With GGA-PBE, we obtain for TiHfN (space group Pmn2₁, orthorhombic) ([010] axis strained uniaxially by -1.6%) a volume of 14 Å³/atom.
Calculations on Li₆CSe (space group P6̄m2, hexagonal) with PET-OMat-S (machine-learned potential) yield a volume of 13 Å³/atom.
In experiments on CuAl (C2/m), the volume is 14.03 Å³/atom (diffraction). With PET-OMat-S (machine-learned potential), we obtain for CuAl (space group R3̄m, rhombohedral) a volume of 14 Å³/atom.
In the lab, SiC (P3m1) shows a volume of 10.34 Å³/atom (diffraction). Calculations on 19H-carborundum (space group P3m1, trigonal) with Tersoff (force field) yield a volume of 10 Å³/atom.
Calculations on thiospinel Co₂ZnS₄ ([001] axis strained uniaxially by +3%) with GGA-PBEsol yield a volume of 15 Å³/atom.
As measured, unstrained SnPdZr (F-43m) has a volume of 21.05 Å³/atom (diffraction). Calculations on half-Heusler SnPdZr (+1.5% equibiaxial strain in (111)) with GGA-PBE yield a volume of 22 Å³/atom.
Measurements on CsPbI3 (Pnma) find a volume of 44.51 Å³/atom (295 K, diffraction). Calculations on caesium lead iodide (space group Pm3̄m, cubic) with MS2 yield a volume of 50 Å³/atom.
With GGA-PBEsol, we obtain for PtRhW₆ (space group P4/mmm, tetragonal) (+2% equibiaxial strain in (001)) a volume of 15 Å³/atom.
Calculations on TiBaPCl (space group R3m, rhombohedral) with GGA-PBEsol yield a volume of 23 Å³/atom.
Calculations on stannite copper manganese tin sulfide (space group I4̄2m, tetragonal) ([100] axis strained uniaxially by -1.5%) with MACE-MPA-0 (machine-learned potential) yield a volume of 21 Å³/atom.
Calculations on Mg2CdZn3O6 (space group Cm) (+0.5% biaxial strain in the (001) plane) with MACE-MPA-0 (machine-learned potential) yield a volume of 13 Å³/atom.
Calculations on BiMn₂SmTb₄ (space group I4/mcm, tetragonal) with GGA-PBE yield a volume of 27 Å³/atom.
With LDA, we obtain for MoWO₅ (space group Amm2, orthorhombic) (+2.4% equibiaxial strain in (001)) a volume of 13 Å³/atom.
Calculations on TiRuIrAl (space group P4mm) (+1.5% uniaxial strain along [001]) with r²SCAN yield a volume of 14 Å³/atom.
When unstrained Zn2SrSb2 (P-3m1) is measured, the volume is 27.06 Å³/atom (diffraction). Calculations on Zn₂SrSb₂ (space group P3̄m1, trigonal) ([112̄0] axis strained uniaxially by -3%) with r²SCAN yield a volume of 27 Å³/atom.
Measurements on SnO2 (P42/mnm) find a volume of 11.92 Å³/atom (diffraction). Calculations on SnO2 (space group Imma) with PET-OMAD-S (machine-learned potential) yield a volume of 22 Å³/atom.
With LDA, we obtain for ZnCdSn2O6 (space group R3) (+1.2% uniaxial strain along [0001]) a volume of 12 Å³/atom.
With r²SCAN, we obtain for Ga₂Pt₄MnRe (space group R3̄m, rhombohedral) (remark: doubtful) a volume of 15 Å³/atom.
Experimentally, HgSe (F-43m) has a volume of 28.15 Å³/atom (diffraction). With LDA, we obtain for zinc-blende mercury(II) selenide (space group F4̄3m, cubic) a volume of 28 Å³/atom.
With GGA-PBEsol, we obtain for SnTiSrBaO₆ (space group F4̄3m, cubic) a volume of 13 Å³/atom.
With GGA-PBEsol, we obtain for Ga₃InPAs₃ (space group Pm, monoclinic) a volume of 23 Å³/atom.
With PET-OMAD-S (machine-learned potential), we obtain for Ga2TeS (space group R-3m) a volume of 21 Å³/atom.
With PBE+D3, we obtain for MgHgSeTe (space group R3m, rhombohedral) a volume of 25 Å³/atom.
Calculations on TaW₅ (space group Cmmm, orthorhombic) with GGA-PBE yield a volume of 16 Å³/atom.